DFT results

Calculations on Cs₂SnI₆ (Fm3̄m) with rVV10 yield a lattice constant a of 11.657 Å. Experimentally, it has a = 11.642 Å (cubic K2PtCl6 type, 300 K, powder XRD).
Calculations on Na₃VB₆O₁₃ (P2₁2₁2₁) with r²SCAN0 yield an E_form of -2.6 eV/atom.
With LDA, we obtain for Sr₂(VO)₃(SeO₃)₅ (Pnma) a V spin moment of 0.62 μB.
Calculations on ErPdBi (F-43m) with r²SCAN yield a C33 of 142 GPa, a C44 of 45.6 GPa and a C66 of 45.6 GPa.
Calculations on LiNO₃ (R3̄c) with vdW-DF3-opt2 yield an E_form of -1.1 eV/atom. As measured, it has a formation enthalpy of -482.3 kJ/mol (trigonal, 298 K).
With HSE06, we obtain for Si a cell volume per atom of 20 Å³ per atom. Measurements on Si (Fd-3m) find a volume of 20.02 Å³/atom (diffraction).
With r²SCAN+rVV10, we obtain for corundum-type V₂O₃ (R3̄c) a cell volume per atom of 10 Å³ per atom. When V2O3 (R-3c) is measured, the volume is 9.91 Å³/atom (diffraction).
With HSE06, corrected for spin-orbit coupling, we obtain for scheelite-type NaIO4 (I41/a) a computed band gap of 4.1 eV.